Computed values

## C14 ZrOs₂
MACE-MPA-0 (machine-learned potential) results
E_f: -0.4 eV per atom

## Nb₂TiC₃ (P3̄m1, #164)
DFT (PBE) results
electronic density of states near the Fermi level (within about 0.4 eV): 0.339 states/eV per atom

## BN (F-43m), (110) surface, 5.1 Å film
HSE06@PBE results
calculated minimum direct energy gap: 4.876 eV
expt.: BN (hexagonal (h-BN), P63/mmc): smallest direct gap = 6.4 eV (film, 300 K, photocurrent spectroscopy)

## Pd2GeSi (Pmn21)
DFT (PBEsol) results
length of lattice vector a: 3.459 angstrom
cell length b: 5.702 angstrom
unit cell dimension c: 6.158 angstrom
volumetric mass density: 8.573 g cm⁻³
average distance from each atom to its closest neighbor: 2.463 angstrom
mean separation ⟨d⟩ between palladium and its 10 closest neighbors: 2.691 angstrom

## LiAuSn (P6₃/mmc, #194), (101̄0)-oriented surface, 4.1 Å thick film
DFT (PBE) results
average distance from each atom to its closest neighbor: 2.795 angstrom
slab thickness d between the centres of the outermost atoms: 2.883 angstrom
shortest interatomic contact: 2.656 angstrom

## MnCoBi3Sb (Pm)
DFT (PBE) results
net magnetization: 0.5 μB per atom

## ordered Ge₀.₅Si₂.₅N₄ (Pm, #6), neutral point defect V_Si (site 4 of 5), 28-atom supercell, elemental reference states
PET-OMat-S (machine-learned potential) results
energy of formation: 11.2 eV

## Au₄PbGe (I4̄m2, #119)
DFT (r2SCAN) results
excess enthalpy over a mechanical mixture of Fd3̄m Au₂Pb and Fd3̄m Au₂Ge: -6.684 meV atom⁻¹

## MoPt₂ (Immm, #71), (001)-oriented surface, 4.1 Å thick film
DFT (PBEsol) results
average distance from each atom to its closest neighbor: 2.724 angstrom
slab thickness d between the centres of the outermost atoms: 2.714 angstrom
shortest interatomic contact: 2.714 angstrom

## zircon-type ScPO₄, (110)-oriented surface, 7.0 Å thick film
RPBE results
remark: doubtful: it includes the strain energy of another functional's geometry
surface energy σ: 0.6 J/m²

## rutile SnO₂ (P4₂/mnm, #136), (001)-oriented surface, 8.0 Å thick film
HSE06@PBE results
CBM depth below vacuum: 5.7 eV
expt.: SnO2 (P42/mnm): electron affinity = 4.8 eV

## Si₂C₃ (C2/m, #12), (001)-oriented surface, 16.9 Å thick film
DFT (PBEsol) results
work function φ: 5.4 eV

## CsK₃Se₂S₄ (Cm, #8)
DFT (PBEsol) results
volumetric mass density: 3.161 g cm⁻³
average distance from each atom to its closest neighbor: 2.653 angstrom
length of lattice vector a: 10.21 angstrom
cell length b: 7.378 angstrom
unit cell dimension c: 7.480 angstrom
cell angle beta (conventional cell): 91.18 °

## InGaPAs (P3m1, #156), (112̄0)-oriented surface, 8.3 Å thick film
HSE06@PBE results
calculated minimum direct energy gap: 1.966 eV

## TaNbN (P4/nmm, #129), point defect O_N, 1 in every 8 substituted
DFT (PBE) results
remark: doubtful: it includes the strain energy of another functional's geometry
ΔE_sub: -1.1 eV

## ScNbCo₂Sb₂ (R3m, #160)
DFT (PBE) results
remark: doubtful: it includes the strain energy of another functional's geometry
E_f: -0.6 eV per atom